{"formula": "Zr₃C", "sg": "Immm", "xc": "HSE06 hybrid DFT", "remark": "doubtful: it includes the strain energy of another functional's geometry", "ΔHf [eV/atom]": -0.50}
{"formula": "MgIn₂GeN₄", "sg": "I4̄2m", "xc": "TM", "V/N [Å³ per atom]": 13.6}
{"formula": "Ca3Sc2O6", "sg": "I4/mmm", "xc": "vdW-DF2", "lowest Γ-point phonon frequency excluding acoustic modes (imaginary reported as negative) [cm^-1]": -108.1}
{"formula": "WMo3", "sg": "Immm", "xc": "DFT (PBEsol)", "electron-phonon resistivity at 300 K [uOhm cm]": 5.5}
{"formula": "AgBSnO4", "sg": "I-4", "xc": "MACE-MPA-0 (machine-learned potential)", "G_Hill [GPa]": 19.24, "E_VRH [GPa]": 53.48, "single-crystal elastic constant C11 [GPa]": 124.9, "single-crystal elastic constant C12 [GPa]": 72.35, "single-crystal elastic constant C13 [GPa]": 69.75, "single-crystal elastic constant C33 [GPa]": 80.73}
{"formula": "InGa₂AlAs₄", "sg": "C2/m", "xc": "r2SCAN meta-GGA", "remark": "without LO-TO splitting", "top zone-centre optical mode [cm^-1]": 247}
{"formula": "TaNbNi", "sg": "Fmmm", "xc": "DFT (PBEsol)", "ΔHf [eV/atom]": -0.22}
{"formula": "GeSe₂", "sg": "I4₁/amd", "xc": "vdW-DF3-opt1", "lowest Γ-point phonon frequency excluding acoustic modes (imaginary reported as negative) [cm^-1]": -48.16}
{"formula": "Cs₂Cd₂SSe₂", "sg": "C2/m", "case": "(100) in-plane biaxial strain of +2%", "xc": "GW (G0W0 from r²SCAN)", "theoretical smallest direct gap [eV]": 2.653}
{"formula": "GaAl₄P₂As₃", "sg": "I4̄m2", "case": "-1.5% axial strain in the [110] direction", "xc": "r2SCAN meta-GGA", "ε(0)": 10.3}
{"formula": "Li₂MgPbSe₄", "sg": "I4̄", "xc": "HSE06 hybrid DFT", "V/N [Å³ per atom]": 26.5}
{"formula": "moganite (SiO₂)", "xc": "HSE06 hybrid DFT", "theoretical smallest direct gap [eV]": 7.959, "observed": "SiO2 (P42/mnm): optical gap = 8.75 eV (single crystal, 290 K, optical absorption threshold)"}
{"formula": "GeSiO4", "sg": "Cmmm", "case": "+1.5% shear strain between [001] and [100]", "xc": "PBEsol0", "theoretical smallest direct gap [eV]": 5.949}
{"formula": "K₂CaCdSb₂", "sg": "P4̄m2", "case": "+1.2% axial strain in the [100] direction", "xc": "r²SCAN+rVV10+SOC", "theoretical bandgap energy [eV]": 0.97}
{"formula": "FrCsAgInCl6", "sg": "F-43m", "xc": "WC", "conduction-band effective mass [m_e]": 0.26}
{"formula": "Ba₂IrNiO₆", "sg": "Fm3̄m", "xc": "r²SCAN+rVV10", "magnetic moment [Bohr magnetons per atom]": 0.50}
{"formula": "V₃W₅", "sg": "Im3̄m", "case": "(110) in-plane biaxial strain of -1.5%", "xc": "r2SCAN meta-GGA", "DOS within ~0.2 eV of EF [states/eV per atom]": 0.525, "strain-induced change in total energy [meV atom⁻¹]": 9.090, "direction-averaged in-plane stress σip (positive for tension) [GPa]": -6.414}
{"formula": "fluorite-type SrCl₂", "sg": "Fm3̄m", "xc": "AFQMC", "energy of cohesion [eV/atom]": 4.349, "observed": "cohesive energy = 4.23 eV per atom (heats of formation)"}
{"formula": "Y₃LuZn₂In₂", "sg": "I4mm", "xc": "rVV10", "remark": "doubtful: it includes the strain energy of another functional's geometry", "mixing enthalpy with respect to P4/mmm Y₂ZnIn and P4/mmm Lu₂ZnIn [meV atom⁻¹]": 0.499}
{"formula": "ZrSnSSe₃", "sg": "P3m1", "case": "P = 2 GPa", "xc": "HSE06+D3", "lattice parameter a [Å]": 3.730, "unit-cell parameter c [Å]": 11.86, "mass per unit volume [g/cm3]": 5.568, "average nearest-neighbor distance ⟨dNN⟩ [Å]": 2.632, "minimum first-shell coordination distance d_min of S [Å]": 2.552, "maximum distance from S to its first-shell neighbors [Å]": 2.552}
{"formula": "Al₅P₂AsBi₂", "sg": "C2", "xc": "optB86b-vdW", "remark": "doubtful: it includes the strain energy of another functional's geometry", "ΔHf [eV/atom]": -0.27}
{"formula": "TaRh₂", "sg": "Cmcm", "case": "(010) in-plane biaxial strain of -2.4%", "xc": "SevenNet-l3i5 (machine-learned potential)", "lowest Γ-point phonon frequency excluding acoustic modes (imaginary reported as negative) [cm^-1]": 46.40}
{"formula": "YSc₂AlN₄", "sg": "Pmmm", "xc": "r2SCAN meta-GGA", "hole conductivity effective mass (directional harmonic mean) [m_e]": 0.396}
{"formula": "HfTe₄", "sg": "P4/mcc", "xc": "HSE06 hybrid DFT", "remark": "doubtful: it includes the strain energy of another functional's geometry", "ΔHf [eV/atom]": -0.60}